DFT results

PBEsol gives a freestanding sheet of MoSSe a lowest optical phonon at the zone centre (negative if imaginary) of 130.3 cm⁻¹.
HSE06@PBE gives Sb2AsPO10 (C2, monoclinic) (-1.5% axial strain in the [001] direction) a calculated band gap of 4.0 eV.
PBEsol predicts that the hafnium cobalt silicide HfCo2Si (P4/mmm, tetragonal) (+1% axial strain along [110] at fixed cross-section) has a mean distance to the nearest neighbour of 2.459 Å, a shortest distance from Hf to its first shell of neighbours of 2.744 Å and a longest distance from Hf to its first shell of neighbours of 2.790 Å.
MACE-MPA-0+D3(BJ) (machine-learned potential) gives HfZrS3Se (P3m1) (+3.6% biaxial strain in the (0001) plane) (remark: without LO-TO splitting) a highest zone-center phonon of 301 cm-1.
LDA predicts that B1 InAs has a density of states within about 0.2 eV of the Fermi level of 0.560 states/eV per atom and a mean Fermi velocity of 8.597 10⁵ m/s.
LDA predicts that Mg3ScAg4 (P4/mmm) (P4/mmm order with 50% unlike pairs) has a density of states within about 0.4 eV of the Fermi level of 0.435 states/eV per atom and an energy relative to the Im-3m order of -47.40 meV/atom.
revPBE predicts that the vanadium aluminum oxide VAlO3 (R32, rhombohedral) (+3% axial strain along [11-20] at fixed cross-section) has a magnetic moment of 0.4 μB/atom.
r²SCAN predicts that intermetallic Ti5MoAl10 (P4mm, tetragonal) has a calculated band gap of 0.0 eV.
PET-OMAD-S (machine-learned potential) predicts that the cesium cadmium tin chloride Cs2CdSnCl6 (P4/mmm, tetragonal) has an elastic constant C44 of 8.34 GPa.
PBEsol predicts that In2AlP2Sb (Imm2, orthorhombic) has a lowest optical phonon at the zone centre (negative if imaginary) of 48.85 cm⁻¹.
LDA predicts that the ruthenium nickel silicide RuNi3Si8 (P4/mmm, tetragonal) has a calculated band gap of 0.0 eV.
PET-OMat-S (machine-learned potential) gives CdIn2GeO6 (P-6m2, hexagonal) a volume of 14 Å³/atom.
SevenNet-0+D3(BJ) (machine-learned potential) gives the lanthanum aluminum tantalum oxide La2AlTaO7 (Cmmm, orthorhombic) (remark: without LO-TO splitting) a highest zone-center phonon of 751 cm-1.
PBE+D3 predicts that GaB3SbN3 (R3m, rhombohedral) (remark: doubtful) has an electron effective mass of 1.00 m_e.
PET-OMat-S (machine-learned potential) gives In2BAl2N5 (R3m, rhombohedral) (remark: without LO-TO splitting) a highest zone-center phonon of 1094 cm-1.
LDA predicts that PbZn2PAs (P4mm, tetragonal) (remark: doubtful: it includes the strain energy of another functional's geometry) has a formation energy of 0.1 eV/atom.
PBE gives ScGe2SbTe5 (P3m1, trigonal) (biaxial ε_∥ = +0.5%, (0001) plane) an electron effective mass of 0.26 m_e.
HSE06@PBE predicts that Na3TaNb2O9 (P-3m1) has a calculated band gap of 3.7 eV.
LDA gives Hf2ZrGeO8 (Amm2, orthorhombic) (remark: doubtful: it includes the strain energy of another functional's geometry) a formation energy of -3.3 eV/atom.
r²SCAN gives the lead strontium titanium oxide PbSrTi2O6 (P4/mmm, tetragonal) (at 10 gigapascals) (remark: doubtful) an electron effective mass of 0.63 m_e.
PET-OMAD-S (machine-learned potential) gives intermetallic Ag2CuSn (Pmn21, orthorhombic) a formation energy of 0.0 eV/atom.
PBEsol0 predicts that rock-salt BaTe (Fm-3m) (+2.4% uniaxial strain along [001]) has a calculated smallest direct gap of 3.346 eV.
revPBE gives the aluminum tantalum oxide AlTaO4 (P-4m2, tetragonal) a calculated smallest direct gap of 3.098 eV.
PBEsol predicts that alpha-Ti (P63/mmc, hexagonal) has a volume of 17 Å³/atom. Experimentally, Ti (P63/mmc) has a volume of 17.66 Å³/atom (diffraction).